According to HSE06, Zn3BeS4 (P-43m) has a computed electronic band gap of 4.08 eV. According to HSE06, Ba3ScHfZrO8F (Imma) has a computed electronic band gap of 5.07 eV. According to r2SCANh, orthorhombic NiGa$_{16}$Sn$_7$O$_{40}$ (Pmm2) has a computed electronic band gap of 2.58 eV. At the HSE06+D3 level, trigonal BaIn$_2$SiS$_6$ (P3$_1$) shows a computed electronic band gap of 3.35 eV. According to HSE06, tetragonal ZrTe$_4$ (P4/mcc) has a computed electronic band gap of 0.00 eV. According to HSE06, GdIn11Ge6Te35Se (P1) has a computed electronic band gap of 1.32 eV. At the HSE06 level, monoclinic Ag$_2$CdSiS$_4$ (Pc) shows a computed electronic band gap of 2.56 eV. In experiments on Ag2CdSiS4 (Pmn21), the band gap is 2.56 eV (powder, diffuse reflectance). According to r2SCANh, Zn2GeSiAs4 (I-4) has a computed electronic band gap of 1.48 eV. At the r2SCAN+rVV10 level, cubic Ag$_3$(BF$_4$)Te (P2$_1$3) shows a computed electronic band gap of 2.49 eV. At the r2SCAN level, monoclinic NaHf$_5$Ti$_2$Si$_7$Te$_7$ (C2/c) shows a computed electronic band gap of 0.00 eV. At the HSE06 level, orthorhombic CsGdI$_4$ (Pbcm) shows a computed electronic band gap of 3.34 eV. According to an optimally tuned hybrid, normal spinel MgAl$_2$O$_4$ has a computed electronic band gap of 9.01 eV. At the r2SCAN level, monoclinic FeNi$_3$Pd$_2$ (C2/m) shows a computed electronic band gap of 0.00 eV. According to HSE06+D3, CuC12As4N12F31 (P1) has a computed electronic band gap of 2.86 eV. At the HSE06+D3 level, rhombohedral Sc$_2$GaAlS$_6$ (R3m) shows a computed electronic band gap of 2.56 eV. At the r2SCAN level, orthorhombic Ti$_4$Nb$_4$C$_4$N$_4$H (Imm2) (spin-unpolarized) shows a computed electronic band gap of 0.00 eV. At the HSE06 level, monoclinic BiAlO$_3$ (P2$_1$/c) shows a computed electronic band gap of 3.91 eV. According to HSE06, monoclinic La$_2$CuNiO$_6$ (C2/m) has a computed electronic band gap of 0.00 eV. According to DD-r2SCANH with spin-orbit coupling, monoclinic Cs$_2$ThCl$_4$F$_2$ (C2/m) has a computed electronic band gap of 8.57 eV. According to HSE06, monoclinic ordered Hf$_{0.5}$Zr$_{0.5}$Se$_2$ (P2/m) has a computed electronic band gap of 1.03 eV. At the r2SCAN level, cubic HfPd$_2$Zn (Fm$\bar{3}$m) shows a computed electronic band gap of 0.00 eV. At the r2SCANh level, monoclinic Zn$_{15}$Sn(CN$_2$)$_{16}$ (C2) shows a computed electronic band gap of 3.71 eV. At the HSE06 level, tetragonal PbHf$_2$SiO$_8$ (I$\bar{4}$2m) shows a computed electronic band gap of 2.73 eV. According to GW (G0W0 from r2SCAN), WPN (P63mc) (start: r²SCAN) has a computed electronic band gap of 1.46 eV.